hexagonal CsNb14V9Mo2Cr12Si6Te2 (P-6m2, no. 187) was studied in DFT-r2SCAN, where its mean atomic volume equals 15.9 Å^3/atom.
orthorhombic CuTa3S6 (Cmc21, no. 36) was studied in DFT-r2SCAN, where its mean atomic volume equals 19.0 Å^3/atom.
Within DFT-r2SCAN, ZnBe2N2 (R-3m) is found to have a mean atomic volume of 8.9 Å^3/atom.
LiCa3RuO6 (R-3c) was studied in DFT-r2SCAN, where its mean atomic volume equals 11.9 Å^3/atom.
Within r2SCAN+rVV10, trigonal BaSn2Te2 (P-3m1, no. 164) is found to have a mean atomic volume of 42.4 Å^3/atom.
orthorhombic Hf2TaC3 (Immm, no. 71) was studied in DFT-r2SCAN, where its mean atomic volume equals 12.0 Å^3/atom.
wurtzite beryllium selenide (P63mc, no. 186) was studied in r2SCAN+rVV10, where its mean atomic volume equals 17.2 Å^3/atom.
monoclinic Bi2CoIrSe2 (P21, no. 4) was studied in r2SCAN+rVV10, where its mean atomic volume equals 20.8 Å^3/atom.
Within DFT-r2SCAN, triclinic Mg11Ga18S36 (P1, no. 1) is found to have a mean atomic volume of 23.3 Å^3/atom.
Within r2SCAN+rVV10, KGaSiSe4 (I222) is found to have a mean atomic volume of 28.5 Å^3/atom.
orthorhombic ThTaN3 (Cmcm, no. 63) was studied in DFT-r2SCAN, where its mean atomic volume equals 13.0 Å^3/atom.
Li2TeO4 (P4122) was studied in DFT-r2SCAN, where its mean atomic volume equals 10.8 Å^3/atom. In experiments on Li2TeO4 (P4122), the volume is 10.82 Å³/atom (diffraction).
Within r2SCAN+rVV10, Mg2Ti3Se8 (P213) is found to have a mean atomic volume of 23.3 Å^3/atom.
moganite (silica) (C2/c, no. 15) was studied in DFT-PBEsol, where its mean atomic volume equals 13.1 Å^3/atom. When SiO2 (C2/c) is measured, the volume is 12.67 Å³/atom (298 K, diffraction).
Ag5Fe4Ga3Se12 (P1) was studied in DFT-r2SCAN, where its mean atomic volume equals 24.3 Å^3/atom.
Within DFT-r2SCAN, Ni6Cu3Ga2Si (I4/mmm) is found to have a mean atomic volume of 11.1 Å^3/atom.
Within DFT-r2SCAN, LiCaLaTeO6 (Pc) is found to have a mean atomic volume of 12.3 Å^3/atom.
monoclinic TiNb6MoO20 (Pm, no. 6) was studied in rev-vdW-DF2, where its mean atomic volume equals 13.9 Å^3/atom.
orthorhombic ZnH(OH) (Cmc21, no. 36) was studied in r2SCAN+rVV10, where its mean atomic volume equals 10.4 Å^3/atom.
Within r2SCAN+rVV10, tetragonal Ta16InSe7 (P4mm, no. 99) is found to have a mean atomic volume of 18.6 Å^3/atom.
Within DFT-r2SCAN, K4Li2Ba3Mg3H18 (P-3m1) is found to have a mean atomic volume of 14.9 Å^3/atom.
Mg3ZnN (Pm-3m) was studied in DFT-r2SCAN, where its mean atomic volume equals 15.3 Å^3/atom.
Within DFT-r2SCAN, orthorhombic RbBaSbO4 (P212121, no. 19) is found to have a mean atomic volume of 19.3 Å^3/atom.
Within DFT-HSE06, tetragonal BaLa2Co2ThO8 (P4/mmm, no. 123) is found to have a mean atomic volume of 14.7 Å^3/atom.
Cu2BeGeTe4 (I-4) was studied in HSEsol, where its mean atomic volume equals 24.9 Å^3/atom.
Within DFT-r2SCAN, hexagonal NaW4Si8N16 (P-6m2, no. 187) is found to have a mean atomic volume of 11.3 Å^3/atom.
Within r2SCAN+rVV10, hexagonal Sr3Ca2As3 (P63/mcm, no. 193) is found to have a mean atomic volume of 28.9 Å^3/atom.
triclinic sodium tetrasilicate (P-1, no. 2) was studied in r2SCAN+rVV10, where its mean atomic volume equals 13.4 Å^3/atom.
Ag45Bi30As2 (P-1) was studied in r2SCAN+rVV10, where its mean atomic volume equals 24.0 Å^3/atom.
Within DFT-r2SCAN, trigonal Ti7V2Sn2C8 (P-3m1, no. 164) is found to have a mean atomic volume of 11.7 Å^3/atom.
Within DFT-r2SCAN, InAl2BO6 (Pnma) is found to have a mean atomic volume of 9.3 Å^3/atom.
Within DFT-r2SCAN, tetragonal HfPt5Al (P4/mmm, no. 123) is found to have a mean atomic volume of 16.1 Å^3/atom.